Computed values

formula & symmetry & system & method & remark & heat of formation [eV atom⁻¹] & measured \\
\hline
Cs$_2$MoOBr$_5$ & #107 & - & HSE06 & doubtful: it includes the strain energy of another functional's geometry & -1.53 & - \\
CrAu$_2$ & #62 & - & vdW-DF & not the ground state; doubtful: it includes the strain energy of another functional's geometry & 0.19 & - \\
HfNi$_4$Li & #216 & - & PBEsol & - & -0.36 & - \\
TiCu$_2$Ga$_5$ & #139 & - & PET-OMat-S (machine-learned potential) & - & -0.18 & - \\
ScTaS$_4$ & #10 & - & rVV10 & - & -1.47 & - \\
HfSiGe2O8 & P-1 & P-1 order with 50% unlike pairs & r2SCAN & - & -2.54 & - \\
cobalt(II) metaphosphate (CoP$_2$O$_6$) & #162 & - & HSE06 & not the ground state; doubtful: it includes the strain energy of another functional's geometry & -2.06 & - \\
SrMgAg$_2$In$_2$ & #164 & - & MS1 & - & -0.36 & - \\
W$_4$Cr$_9$ & #166 & - & r2SCAN & doubtful: the reference from which the result counts may be unsound & 0.28 & - \\
Mn$_3$CoSn$_4$ & #123 & - & MACE-MPA-0 (machine-learned potential) & doubtful: it relaxed to a cell whose proportions differ from the given one's by over 8% & 0.19 & - \\
NiCuSn$_2$ & #11 & - & r2SCAN & - & -0.01 & - \\
CaGa$_2$ & #166 & - & WC & - & -0.26 & CaGa2 (P63/mmc): formation enthalpy = -116 kJ/mol (give or take 0.05, at 298 K, by liquid-gallium solution calorimetry) \\
HfZr2N2 & Immm & - & PBEsol & - & -1.59 & - \\
Hf2TiSe6 & C2/m & - & r2SCAN+rVV10 & - & -1.45 & - \\
boron monoselenide (BSe) & #194 & - & LDA & - & 0.98 & - \\
InGa6As4Sb3 & Cm & - & r2SCAN & - & -0.32 & - \\